Simulation summary

We ran r²SCAN+SOC on TiTa<sub>2</sub>Nb<sub>2</sub>N<sub>5</sub> (space group #12) and found that its density of states within about 0.2 eV of the Fermi level is 0.337 states/eV per atom.
When the In<sub>2</sub>AlAsSb<sub>2</sub> (11-20) surface (space group #156) (9.0 Å thick film) is calculated with DFT-r2SCAN (remark: doubtful: it includes the strain energy of another functional's geometry), the surface energy is 0.41 J/m².
We ran DFT-r2SCAN on N<sub>O</sub> (site 2 of 3) in molybdenum(VI) oxide-II (space group #11) (site fraction 1/24) and found that its net spin moment of the cell is 1 μB and its largest spin moment on one atom is 0.621 μB.
When Na2AlInSi4O12 (space group C2) is calculated with PBE0 (remark: doubtful: it includes the strain energy of another functional's geometry), the energy of mixing from NaInSi2O6 and NaAlSi2O6 in the C2/c structure is 10.83 meV/atom.
We ran DFT-PBEsol on RuRhAl<sub>2</sub> (space group #123) and found that its volume is 13.1 Å³ per atom.
When the (10-10) surface of NiAl (space group R-3m) (4.7 Å film) is calculated with DFT-PBE, the surface energy is 1.38 J/m².
We ran rVV10 on a sheet of WMoO6 (space group Pm) (2 layers) and found that its cleavage energy is 0.47 J/m².
We ran DFT-PBEsol on the (010) surface of In2GaPAs2 (space group Imm2) (4.2 Å film) and found that its electron affinity is 4.01 eV.
When Al substituting for Co in CoGa2O4 (space group I41/amd) (1 in 4) is calculated with DFT-PBE (remark: doubtful: the moment doesn't fit the electron count, so bands are partly filled on this k-mesh), the net spin moment of the cell is 2.902 μB and the largest spin moment on one atom is 2.411 μB.
We ran rev-vdW-DF2 on a sheet of α-PbO (space group P4/nmm) (2 layers) and found that its electron affinity is 2.48 eV.
When V<sub>Al</sub><sup>0</sup> (site 3 of 5) in GaAl<sub>5</sub>P<sub>3</sub>Sb<sub>3</sub> (space group #1) (24 atoms per supercell, pure elements as reference) is calculated with DFT (LDA) (remark: doubtful), the defect formation energy is 1.78 eV.
When Ru<sub>Co</sub> in B2 cobalt monosilicide (site fraction 1/16) is calculated with rSCAN, the density of states within about 0.4 eV of the Fermi level is 0.284 states/eV per atom, the spin polarisation near the Fermi level is -10.92 % and the largest spin moment on one atom is 0.995 μB.
When alpha-quartz SiO2 (space group P3121) is calculated with non-SCC DFTB (tight binding), the volume is 12.3 Å³ per atom. Experimentally, it has a volume of 12.62 Å³/atom (diffraction).
We ran DFT (LDA) on In<sub>Hg</sub> in defect chalcopyrite mercury thiogallate (space group #82) (site fraction 1/5) (remark: doubtful: it includes the strain energy of another functional's geometry) and found that its substitution energy is 0.29 eV.
When Se<sub>S</sub> (site 3 of 6) in HgZnS<sub>2</sub> (space group #8) (site fraction 1/18) is calculated with DFT-r2SCAN, the lattice constant a is 14.83 Å, the lattice constant b is 3.979 Å, the lattice constant c is 9.633 Å, the mean distance from the doped site to its 4 nearest neighbours is 2.533 Å and the change in volume per atom is 0.814 %.
When the rhombohedral germanium monotelluride (11-20) surface (8.4 Å thick film) is calculated with DFT-PBEsol (remark: doubtful: it includes the strain energy of another functional's geometry), the surface energy is 0.41 J/m².